PBE predicts that monoclinic HfO2 (P21/c) (-0.75% biaxial strain in the (001) plane) (remark: doubtful) has an energy relative to the unstrained cell of 1.783 meV/atom. PBEsol gives cubic CaTl3 (Pm-3m) a volume of 26.9 Å³/atom. Experiment gives CaTl3 (Pm-3m) a volume of 27.54 Å³/atom (diffraction). PET-OMat-S (machine-learned potential) gives trigonal ordered Hg0.25Zn0.75S (P3m1) (+0.75% biaxial strain in the (0001) plane) an energy relative to the unstrained cell of 0.840 meV/atom and a mean in-plane stress, positive in tension of 0.820 GPa. GLLB-SC gives a sheet of WSeTe (+1% uniaxial strain in its plane, at right angles to a shortest lattice vector) a theoretical smallest direct gap of 1.913 eV. PBE predicts that rhombohedral ordered Ge0.7Si0.3 (R3m) has a lattice constant a of 4.012 Å, a lattice constant c of 49.06 Å, a density of 4.316 g/cm³, a mean distance to the nearest neighbour of 2.434 Å, a shortest distance from Si to its first shell of neighbours of 2.365 Å and a longest distance from Si to its first shell of neighbours of 2.448 Å. PBEsol gives tetragonal Ba2VRuO6 (P4/mmm) (remark: doubtful) a spin polarisation near the Fermi level of 7.67 %. PBEsol predicts that a sheet of TaNbS2Se2 (-2% uniaxial strain along a shortest lattice vector) has a work function of 5.03 eV. MACE-MPA-0+D3(BJ) (machine-learned potential) predicts that L12 Pd3Sn (Pm-3m) has a lowest optical phonon at the zone centre (negative if imaginary) of 117.4 cm⁻¹. MACE-MPA-0 (machine-learned potential) gives orthorhombic ordered In0.75Ga0.25P (Amm2) (+2.25% shear strain between [100] and [010]) (remark: without LO-TO splitting) a highest zone-center phonon frequency of 333 cm-1. MS2 gives rhombohedral GaYN2 (R3m) (remark: doubtful) a hole mass (harmonic mean over directions) of 1.614 m_e. LDA gives cubic BaCl2 (remark: without LO-TO splitting) a highest zone-center phonon frequency of 175 cm-1. PBE gives rhombohedral ordered Ge0.9Sn0.1 (R3m) (remark: doubtful: it includes the strain energy of another functional's geometry) a formation energy of 0.05 eV/atom. PBE predicts that cubic SrSnO3 (Pm-3m) (at 5 GPa) (remark: doubtful) has a lattice constant a of 4.063 Å. PBE0 gives triclinic TiSi2GeO8 (P-1) (at 16 GPa) a theoretical smallest direct gap of 4.354 eV. MACE-MPA-0 (machine-learned potential) gives zinc-blende CdSe (F-43m) a bulk modulus of 39 GPa. In the lab, CdSe (P63mc) shows a bulk modulus of 53 GPa. PET-OMAD-S (machine-learned potential) predicts that hexagonal Sr5Bi3 (P63/mcm) (+2.25% uniaxial strain along [1-100]) has a volume of 37.6 Å³/atom. PBEsol predicts that tetragonal Co2HfSi2 (I4/mmm) (+2.4% biaxial strain in the (001) plane) has a density of states within about 0.2 eV of the Fermi level of 0.631 states/eV per atom and a mean in-plane stress, positive in tension of 7.087 GPa. PET-OMat-S (machine-learned potential) predicts that Ni2AlGe (Fm-3m) has a formation energy of -0.37 eV/atom. PBEsol predicts that trigonal ordered Mg0.5Zn0.5S0.25Se0.75 (P3m1) (+1% biaxial strain in the (0001) plane) has a strain normal to the (0001) plane of -0.777 %. GFN1-xTB (tight binding) gives trigonal ordered WS0.75Se1.25 (P3m1) (P3m1 order with 15% unlike pairs) an energy relative to the P3m1 order with 30% unlike pairs of 8.153 meV/atom. PBE predicts that cubic PbGe (F-43m) (remark: doubtful: it includes the strain energy of another functional's geometry) has an energy relative to the I-4m2 structure of -43.60 meV/atom. r2SCAN+D4 gives tetragonal Bi2O2Se (I4/mmm) a theoretical band gap of 0.74 eV. PBEsol predicts that HgZn3Te4 (P3m1) (remark: doubtful: the gap is so narrow that the bands may be inverted) has a hole mass (harmonic mean over directions) of 0.089 m_e. HSE06@PBE predicts that monoclinic LaYNb2O8 (C2) (+2.25% shear strain between [001] and [010]) has a theoretical band gap of 5.73 eV. SevenNet-0 (machine-learned potential) gives PtNi3Ge2Si2 (Pm) a volume of 13.7 Å³/atom. Stillinger-Weber (force field) gives Cd3Hg2S3Se2 (R3m) (-1.5% biaxial strain in the (0001) plane) (remark: without LO-TO splitting) a highest zone-center phonon frequency of 374 cm-1. PBEsol gives Cs2SnPbBr3Cl3 (Pmmm) a formation energy of -1.44 eV/atom. PBEsol gives an ultrathin sheet of ordered Hf0.75Zr0.25SeTe (+1.5% biaxial strain in its plane) (remark: doubtful: the gap is so narrow that the bands may be crossed or inverted) a theoretical band gap of 0.02 eV. PBE predicts that VMo2TaC4 (R3m) (-1.5% biaxial strain in the (10-10) plane) has a density of states within about 0.2 eV of the Fermi level of 0.496 states/eV per atom, an energy relative to the unstrained cell of 8.886 meV/atom and a mean in-plane stress, positive in tension of -9.490 GPa. PET-OMAD-S (machine-learned potential) predicts that trigonal ordered Ge0.75Sn0.25 (P3m1) has a formation energy of 0.05 eV/atom. PET-OMat-S (machine-learned potential) gives CoNi2Al (R-3m) a bulk modulus of 168 GPa. PBE gives rhombohedral ordered Si0.5Ge0.25Sn0.25 (R3m) a formation energy of 0.11 eV/atom.